Computed values

TiMnIrSn intermetallic in F-43m | DFT-HSE06 | theoretical E_gap 1.28 eV
PtZrSe3Te in Pm, +1.5% [001] uniaxial strain, lateral dimensions fixed | DFT-HSE06 (remark: doubtful) | theoretical E_gap 0.31 eV
titanium hafnium tantalum oxide (TiHf2TaO8) in C222 | DFT-HSE06 (remark: not the ground state) | theoretical E_gap 2.16 eV
Pt4Au3 intermetallic in R3, constrained to the Pt4Cu3 lattice | HSE12s | theoretical E_gap 0.00 eV
MnGeSe4 in P2/m, spins antiparallel between neighbouring (100) planes | r2SCAN+rVV10 | theoretical E_gap 0.00 eV
SrCu4Ge3 in P4/mmm, on the lattice of SrAg4Ge3 | DFT-HSE06 | theoretical E_gap 0.00 eV
zinc tin mercury sulfide (Zn3SnHg2S6) in P1, uniaxial strain ε = -3.6% along [100] | DFT-HSE06 | theoretical E_gap 1.12 eV
C5H11NO2 in P2_1/c, at p = 4 GPa | DD-PBE0 | theoretical E_gap 9.52 eV
anticotunnite dilithium oxide | DD-RSH-CAM | theoretical E_gap 9.50 eV; vs measured: Li2O (Fm-3m): band gap = 8.0 eV
MgZn5Se2Te4 in P3m1 | HSEsol | theoretical E_gap 1.62 eV
sodium lead rhodium hydride (NaPbRhH6) in F-43m | WC | theoretical E_gap 1.62 eV
barium silver zinc antimonide (BaAg2ZnSb) in Imm2 | HISS | theoretical E_gap 0.00 eV